First-principles data

We ran PBE on Nb₂AsP₃ [Cm] and found that its volume is 16.7 Å³/atom.
When gray As [R3̄m] is calculated with PET-OMAD-S (machine-learned potential), the volume is 20.7 Å³/atom. In the lab, it shows a volume of 21.53 Å³/atom (diffraction).
We ran PBEsol on AgGaS₂ [Pmn2₁] and found that its volume is 21.2 Å³/atom. Measurements on AgGaS2 (I-42d) find a volume of 21.30 Å³/atom (diffraction).
When 2H-AgNiO₂ [P6₃/mmc] is calculated with RPBE (remark: doubtful), the volume is 12.1 Å³/atom. Measurements on AgNiO2 (R-3m) find a volume of 11.45 Å³/atom (diffraction).
When W₃Ru [P2/m] is calculated with PBE, the volume is 15.6 Å³/atom.
When LaAgOS [P4/nmm] is calculated with PBE+D3(BJ), the volume is 18.4 Å³/atom. Measurements on it find a volume of 18.74 Å³/atom (diffraction).
When Mg5ZnSe6 [R3] is calculated with SevenNet-l3i5 (machine-learned potential), the volume is 26.5 Å³/atom.
When Mn3Si [Fm-3m] is calculated with SevenNet-l3i5 (machine-learned potential), the volume is 11.2 Å³/atom. As measured, it has a volume of 11.67 Å³/atom (diffraction).
We ran r2SCAN+D3(BJ) on YIn4N5 [C2/m] and found that its volume is 12.9 Å³/atom.
When Na₃N [P6₃/mmc] is calculated with PBEsol, the volume is 16.1 Å³/atom. Experiment gives Na3N (Pm-3m) a volume of 26.37 Å³/atom (293 K, diffraction).
We ran PBE on InGaAsSb [Pmm2] and found that its volume is 29.8 Å³/atom.
When MgCdPI [P3m1] (-1% biaxial strain in the (0001) plane) is calculated with PBE+D3(BJ), the volume is 30.1 Å³/atom.